Compound  Space group  Method  Mean atomic volume [A^3/atom]  measured
zircon-type PrCrO<sub>4</sub>  -  DFT-r2SCAN  14.1  volume = 14.45 Å³/atom (diffraction)
TaWCo<sub>6</sub>  Pmm2  DFT-PBEsol  11.4  -